According to GGA-PBEsol, rhombohedral ZrTiCN in R3m, rhombohedral has a ΔEf of -1.42 eV/atom.
At the GGA-PBE level, tetragonal copper zinc tin selenide in I-42m, tetragonal shows a frequency of the lowest Γ-point optical mode (negative values denote imaginary frequencies) of 56.98 cm-1.
According to rSCAN, monoclinic ordered Ga0.5Al0.5Sb in Cm, monoclinic has a DOS within ~0.2 eV of EF of 0.364 states/eV per atom and a mean magnitude of the group velocity on the Fermi surface of 9.725 10⁵ m/s.
According to vdW-DF-cx, tetragonal Co6FeMn in P4/mmm, tetragonal (remark: doubtful) has a calculated energy gap of 0.00 eV.
At the SevenNet-l3i5 (machine-learned potential) level, V6AlAs in Pm-3 shows a frequency of the lowest Γ-point optical mode (negative values denote imaginary frequencies) of 140.0 cm-1.
According to GGA-PBEsol, a 2D sheet of BiSbI6 has an electron affinity χ of 3.93 eV.
At the GGA-PBE level, Mg4GeHfO8 in P3m1 shows a crystal density of 4.729 g/cc, an average nearest-neighbor distance ⟨dNN⟩ of 1.917 angstrom, a cell parameter a of 6.110 angstrom, a c-axis lattice parameter of 5.172 angstrom and a ⟨dNN⟩ (Hf site, 4-fold coordination) of 1.957 angstrom.
At the PBE+D3(BJ) level, trigonal Sn2VS3Se3 in P3m1, trigonal ((0001) in-plane biaxial strain of -2%) shows a total magnetic moment per atom of 0.11 μ_B/atom.
At the HSE06 hybrid DFT level, orthorhombic Sn2PbBaO6 in Amm2, orthorhombic shows a calculated lowest direct bandgap of 3.366 eV.
In the lab, NiAs (P63/mmc) at ambient pressure shows a volume of 14.07 Å³/atom (diffraction). According to AM05, niccolite (nickel monoarsenide) (at 5 GPa) has an average volume per atom of 13.3 Å³ per atom.
According to DFT-LDA, cubic ordered Ga0.25In0.75N in P-43m, cubic (remark: doubtful: the gap is so narrow that the bands may be crossed or inverted) has a calculated lowest direct bandgap of 0.052 eV.
According to PET-OMAD-S (machine-learned potential), orthorhombic AlGaBiInSb4 in Aem2, orthorhombic has a ΔEf of 0.05 eV/atom.
According to r2SCAN meta-GGA, tetragonal IrNi3Ge2Si2 in I4mm, tetragonal (uniaxial strain ε = -1% along [110]) has a calculated energy gap of 0.00 eV.
At the EAM (force field) level, orthorhombic Al2CuCo in Cmme, orthorhombic ((001) in-plane biaxial strain of +3%) (remark: doubtful: it relaxed to a cell whose proportions differ from the given one's by over 8%) shows an E_strain of 12.98 meV atom⁻¹ and a half-trace of the in-plane stress tensor (compression negative) of 4.959 GPa.
According to GFN1-xTB (tight binding), orthorhombic ordered Ga0.75Al0.25N in Amm2, orthorhombic (uniaxial strain ε = +2% along [010]) has an E_strain of 2.226 meV atom⁻¹ and a uniaxial stress (tension positive) of 2.763 GPa.
At the GGA-PBEsol level, layered double perovskite Co2LaBaO6 shows a DOS within ~0.2 eV of EF of 0.841 states/eV per atom, a spin polarization near EF of -76.13 % and a largest atomic spin magnetic moment of 1.761 μ_B.
At the rSCAN level, rhombohedral LuLiCs2Cl6 in R-3m, rhombohedral shows an average electron effective mass of 1.17 m_e.
At the GGA-PBE level, rhombohedral SnCaF6 in R-3, rhombohedral (at the lattice parameters of CdSnF6) shows a calculated energy gap of 5.47 eV.
According to GGA-PBE, tetragonal Co4GdB4 in P4_2/nmc, tetragonal (uniaxial strain ε = +1.2% along [110]) has an average lateral strain of -0.289 %.
At the GGA-PBEsol level, tetragonal Al2Co4NbTi in P4/mmm, tetragonal shows a total magnetic moment per atom of 0.36 μ_B/atom.
According to rev-vdW-DF2, monoclinic ordered Sn0.75Ge0.25S in Cm, monoclinic has a ⟨dNN⟩ (S site, 4-fold coordination) of 2.712 angstrom.
According to PET-OMat-S (machine-learned potential), tetragonal Ga2FeMoGe2 in P-4m2, tetragonal (uniaxial strain ε = -1.6% along [100]) has an average volume per atom of 16.0 Å³ per atom.
At the DFT-LDA level, trigonal TaNBr in P3m1, trigonal shows a calculated energy gap of 0.00 eV.
Experiment gives CdTe (F-43m) a bulk modulus of 42.9 GPa. According to PET-OMat-S (machine-learned potential), zincblende cadmium(II) telluride in F-43m, cubic has a bulk modulus B of 34 GPa.